First-principles data

compound & symmetry & system & measured & method & remark & result \\
\hline
CrMo$_2$CN$_2$ & P$\bar{6}$m2 & (11$\bar{2}$0) surface plane, 7.0 Å film & - & HSE06 & doubtful: it includes the strain energy of another functional's geometry & surface formation energy 2.64 J m-2 \\
TiAu3Zn3 & R-3 & (0001) surface, 12.0 Å film & - & GGA-PBEsol & - & WF 4.06 eV \\
Ti$_3$Pt$_2$NiGe$_3$ & Imm2 & (010) surface plane, 12.3 Å film & - & HSE06 & - & computed minimum vertical band gap 0.302 eV \\
Zr$_2$AlSi$_2$ & Immm & (100) surface plane, 5.8 Å film & - & r²SCAN & - & mean NN distance 2.601 Å; distance between the top and bottom atomic planes of the slab 4.154 Å; shortest nearest-neighbor distance 2.397 Å \\
Cd5ZnTe6 & Pm & Bi substituting for Te (site 5 of 6), 1 in 12 & - & GGA-PBEsol & - & computed widest band gap in the vicinity of the Fermi level 0.333 eV; computed electronic gap between occupied and empty levels 0.000 eV \\
Mg$_3$SiGe & Pmc2$_1$ & - & - & PET-OMAD-S (machine-learned potential) & - & polycrystalline transverse sound velocity 2.903 km/s; elastic-constant Debye temperature T$_D$ 359.8 K \\
Ti5In2Bi & I4/mmm & Tl substituting for In, 1 in 8 & - & r2SCAN+SOC & - & near-Fermi-level density of states (DOS, window half-width ≈ 0.4 eV) 0.879 states/eV per atom \\
CoCrP$_2$ & P2$_1$/m & (001) surface plane, 11.6 Å film & - & HSE03 & - & computed E$_g$ 0.00 eV \\
BiAlF6 & R-3 & Hf substituting for Bi, 1 in 4 & - & r²SCAN & - & total spin magnetic moment of the cell 1 μB; maximum site-projected spin moment 0.074 μB \\
YVO$_4$ & I4$_1$/amd & - & - & LAK & doubtful: it includes the strain energy of another functional's geometry & formation energy from the elements -3.36 eV/atom \\
Ba$_2$SnBi$_2$ & Immm & (010) surface plane, 11.1 Å film & - & r2SCAN+D3(BJ) & - & near-Fermi-level density of states (DOS, window half-width ≈ 0.2 eV) 0.541 states/eV per atom \\
Ir4CoAl5 & P4/mmm & - & - & r²SCAN & without LO-TO splitting & highest phonon wavenumber at q = 0 (without LO–TO splitting) 462 cm^-1 \\
Hf$_2$TiTaN & P4/mmm & - & - & optB86b-vdW & - & near-Fermi-level density of states (DOS, window half-width ≈ 0.4 eV) 0.749 states/eV per atom \\
In$_3$As$_2$P & Cmc2$_1$ & - & In3As2P (alloy, F-43m): band gap 0.7 eV (0 K, transmission edge and photoluminescence) & HSE06 & - & computed E$_g$ 0.79 eV \\
NaCl-type CeSb & - & (110) surface plane, 11.1 Å film & - & GGA-PBEsol & - & surface formation energy 1.15 J m-2 \\
Zr4Au4Al3Ga & P-43m & - & - & r2SCAN+D3(BJ)-ATM & - & signed birefringence (n$_ε$ − n$_ω$) 0.000 \\
Hg$_{3}$Zn$_{4}$Te$_{7}$ & P1, #1 & boron substituting for zinc (site 2 of 4), 1-in-8 replacement & - & GGA-PBEsol & doubtful & substitution energy 2.98 eV \\
HfSeTe & Cm & neutral Hf-on-Te antisite defect (HfTe) (site 3 of 3), 27-atom cell, from the pure elements & - & HSE06+D3(BJ) & doubtful: it includes the strain energy of another functional's geometry & defect formation energy 4.01 eV \\
Ca$_9$In$_3$O$_2$ & P$\bar{3}$m1 & Sn on the In site (SnIn) (site 2 of 2), 1 in 6 & - & GGA-PBEsol & - & near-Fermi-level density of states (DOS, window half-width ≈ 0.4 eV) 0.638 states/eV per atom \\
keithconnite (Pd$_{20}$Te$_7$) & - & S on the Te site (STe) (12-fold site), 1 in 14 & - & HSE06 & - & near-Fermi-level density of states (DOS, window half-width ≈ 0.4 eV) 0.331 states/eV per atom \\
Co$_2$B & I4/mcm & Ni on the Co site (NiCo), 1 in 16 & - & GGA-PBEsol & - & near-Fermi-level density of states (DOS, window half-width ≈ 0.4 eV) 1.042 states/eV per atom; DOS spin polarization near E$_F$ -46.60 %; total spin magnetic moment of the cell 13.74 μB; maximum site-projected spin moment 1.020 μB \\
CaYS$_2$ & P6$_3$/mmc & (11$\bar{2}$0) surface plane, 3.9 Å film & - & GGA-PBEsol & - & surface formation energy 0.97 J m-2 \\
ScFe2SiC & Cmcm & - & - & GGA-PBEsol & - & average volume per atom 11.8 A^3/atom \\
Ca2LaAlN & P2/m & Fe substituting for Al, 1 in 6 & - & r²SCAN & doubtful & total spin magnetic moment of the cell 0.441 μB \\